{"compound": "CuAuCdSnTe4", "space_group": "I-4", "method": "r²SCAN", "remark": "without LO-TO splitting", "ω_max(Γ) [cm-1]": 180}
{"compound": "LaCoIrGe2", "space_group": "I-4m2", "method": "r²SCAN", "volume [A^3/atom]": 18.0}
{"compound": "MgZr2Au", "space_group": "P4mm", "method": "PBEsol", "electronic density of states near the Fermi level (within about 0.2 eV) [states/eV per atom]": 0.630, "mean Fermi speed [10⁵ m/s]": 3.814, "G_Hill [GPa]": 37.62, "aggregate Young's modulus Y (VRH) [GPa]": 98.16, "elastic stiffness c11 [GPa]": 127.2, "elastic stiffness c12 [GPa]": 40.72}
{"compound": "Cd4S3Te", "space_group": "Cm", "system": "-0.5% uniaxial strain along [100]", "method": "r²SCAN", "lowest zone-center optical phonon frequency (negative if imaginary) [cm-1]": 30.88}
{"compound": "Pb7Sn3", "space_group": "C2/m", "system": "+2% biaxial strain in the (001) plane", "method": "r²SCAN", "electronic density of states near the Fermi level (within about 0.2 eV) [states/eV per atom]": 0.490, "avg. in-plane stress (+ = tension) [GPa]": 1.347}
{"compound": "SnIrF6", "space_group": "R-3", "method": "PBEsol", "remark": "doubtful", "cell parameter a [Å]": 5.278, "⟨dNN⟩ (Sn site, 6-fold coordination) [Å]": 2.317}
{"compound": "LaLu3S4TeSe", "space_group": "P1", "method": "PBEsol", "effective mass of electrons [m0]": 0.41}
{"compound": "zinc-blende BeSe", "space_group": "F-43m", "system": "+2.25% shear strain between [001] and [110]", "method": "DSH", "theoretical bandgap [eV]": 3.87, "measured": "unstrained BeSe (F-43m): band gap = 4.2 eV"}
{"compound": "AgGa3As2Se2", "space_group": "P-4m2", "system": "+1.2% biaxial strain in the (110) plane", "method": "PBEsol", "lowest zone-center optical phonon frequency (negative if imaginary) [cm-1]": 33.92}
{"compound": "NbWIrCu", "space_group": "Pmm2", "method": "PBEsol", "remark": "without LO-TO splitting", "ω_max(Γ) [cm-1]": 240}
{"compound": "TaW5Mo2", "space_group": "I4/mmm", "method": "r²SCAN", "electronic density of states near the Fermi level (within about 0.2 eV) [states/eV per atom]": 0.428}
{"compound": "MoPt2", "space_group": "Immm", "system": "-0.8% biaxial strain in the (100) plane", "method": "r2SCAN+SOC", "volume [A^3/atom]": 14.9, "measured": "unstrained MoPt2 (Immm): volume = 14.77 Å³/atom (diffraction)"}
{"compound": "Sr2TaNbO7", "space_group": "Cm", "system": "-4.5% biaxial strain in the (001) plane", "method": "r²SCAN", "energy difference ΔE with respect to the unstrained lattice [meV per atom]": 21.87, "avg. in-plane stress (+ = tension) [GPa]": -4.545}
{"compound": "ordered Sn0.625Si0.375", "space_group": "Pm", "method": "MACE-MPA-0 (machine-learned potential)", "lowest zone-center optical phonon frequency (negative if imaginary) [cm-1]": 43.68}
{"compound": "Ga2S5", "space_group": "C2/m", "method": "r2SCAN+D3(BJ)", "density [g/cm3]": 3.341, "average nearest-neighbor distance ⟨dNN⟩ [Å]": 2.269, "cell parameter a [Å]": 11.95, "b [Å]": 3.554, "cell parameter along the c axis [Å]": 8.635, "conventional-cell β [degrees]": 125.6}
{"compound": "CdIn4P4S", "space_group": "R3m", "method": "r²SCAN", "lowest zone-center optical phonon frequency (negative if imaginary) [cm-1]": 36.74}
{"compound": "In2Se", "space_group": "P-3m1", "method": "HSE06", "volume [A^3/atom]": 28.1}
{"compound": "ordered VI0.75Br1.25", "space_group": "Cm", "method": "BEEF-vdW", "remark": "not the ground state", "maximum site-projected spin moment [Bohr magnetons]": 2.712, "energy relative to the composition-weighted average of VI2 and VBr2 in their P-3m1 forms [meV per atom]": 9.927}
{"compound": "ordered Cs0.5Rb0.5HS", "space_group": "Pm", "method": "HSE06+BSE", "binding energy of the lowest zero-momentum exciton [eV]": 1.205, "lowest dipole-allowed exciton energy [eV]": 3.058, "589 nm refractive index with excitonic contributions included": 1.901}
{"compound": "LiTiPtAl", "space_group": "F-43m", "method": "PBE0", "theoretical bandgap [eV]": 2.36}
{"compound": "Ruddlesden-Popper Ba2SnO4", "space_group": "I4/mmm", "method": "PBEsol", "lowest zone-center optical phonon frequency (negative if imaginary) [cm-1]": 86.73, "mean electronic dielectric constant ε∞": 4.399, "long-wavelength index of refraction (isotropic average)": 2.097, "ne − no": 0.037}
{"compound": "Zr2GeC", "space_group": "R3m", "method": "PBEsol", "remark": "without LO-TO splitting", "ω_max(Γ) [cm-1]": 577}
{"compound": "In2Al2N3P", "space_group": "Cm", "method": "HSE06", "theoretical minimum direct band gap [eV]": 0.581}
{"compound": "Rb2AuAgSe2", "space_group": "C2/m", "method": "optB88-vdW", "theoretical bandgap [eV]": 1.48}